CaMnSb2 in No. 129 by TM (remark: not the ground state) => net magnetization 0.9 μB per atom
InAuCuBi in No. 156 by HSE (remark: doubtful: it includes the strain energy of another functional's geometry) => formation enthalpy -0.1 eV per atom
Ba2HfZrSn4O14 in No. 5 by r²SCAN => conduction-band effective mass 0.43 m₀
Ta3V3Rh2 in R32 by rMS-RPBEl => average DOS within approximately ±0.2 eV of the Fermi level 0.681 states/eV per atom
Ba2ThAg2Se5 in C2/m, (100) surface, 12.7 Å film by HSE => ionization energy 4.9 eV
Rb2PdSe2 in No. 71 by HSE => computed band gap 1.8 eV
Y4InS2 in P21/m, Ga substituting for In, 1 in 4 by GGA-PBEsol => ΔE_sub -0.1 eV
Ta2VMo3 in No. 166 by PET-OMAD-S (machine-learned potential) => formation enthalpy -0.1 eV per atom
Sr3LaPt8 in Cm, neutral La-on-Sr antisite (next to 1 La, 12 Pt and 3 Sr), 36-atom cell by HSE => average DOS within approximately ±0.4 eV of the Fermi level 0.518 states/eV per atom
SrZrSe3 in Pnma, As substituting for Se (next to 3 Zr), 1 in 24 by r²SCAN => length of lattice vector a 8.950 Å, b 3.990 Å, lattice parameter c 14.63 Å, mean dopant–neighbour distance over the 3 closest atoms 2.673 Å, relative change in volume per atom -0.452 %
K3NaMo2O8 in No. 164, neutral F in an interstitial position (F(i)), 42-atom cell, from the pure elements by r²SCAN+rVV10 => formation energy -1.3 eV
Zr5S8 in No. 12, neutral Zr monovacancy (VZr) (site 3 of 3), 26-atom cell, Zr-rich by OFR2 (remark: doubtful: it includes the strain energy of another functional's geometry) => formation energy 3.4 eV
MnFe2C in No. 14 by GGA-PBEsol => Mn–neighbour distance averaged over the 2 closest atoms 1.977 Å, Fe–neighbour distance averaged over the 2 closest atoms 1.945 Å
Pt3Cu5 in No. 65, Cu-site Cd (CdCu) (site 1 of 3), 1 in 20 by LDA (remark: doubtful: it includes the strain energy of another functional's geometry) => ΔE_sub -0.4 eV
Ga4Al4Te3Se5 in P3m1, neutral Te vacancy (site 1 of 3), 48-atom cell by r²SCAN+D3(BJ) => average nearest-neighbor outward relaxation at the defect site -0.474 Å, maximum host-atom displacement Δr_max 0.492 Å
MoRu2Al in No. 123 by GGA-PBEsol => wavenumber of the lowest-lying optical phonon at the Brillouin zone centre (negative if imaginary) 176.1 cm⁻¹
TiO2 in No. 194 by HSE (remark: doubtful) => hole effective mass (harmonic mean over directions) 1.413 m₀ [experimental value: TiO2 (anatase, I41/amd): hole mass 0.8 m_e (298 K)]
Sn2ZnO3 in No. 59 by optB86b-vdW => conduction-band effective mass 0.41 m₀
VMn2Co (110) surface in No. 225, 8.0 Å film by GGA-PBEsol (remark: doubtful) => E_vac − EF 4.8 eV
Ni3Sn2In in No. 63 by GGA-PBEsol => formation enthalpy -0.2 eV per atom
MgBeZn2O4 in No. 121 by SevenNet-l3i5 (machine-learned potential) => wavenumber of the lowest-lying optical phonon at the Brillouin zone centre (negative if imaginary) 162.7 cm⁻¹
Y3Co3In in No. 63, neutral antisite Y on the Co sublattice (YCo) (next to 1 Co), 42-atom cell, from the pure elements by PET-OMat-S (machine-learned potential) => formation energy 1.9 eV
alpha-MoGe2 by GGA-PBEsol => average volume per atom 15 Å^3/atom [experimental value: volume 15.65 Å³/atom (diffraction)]
NbSe2 in P63/mmc by OFR2 => average DOS within approximately ±0.4 eV of the Fermi level 0.620 states/eV per atom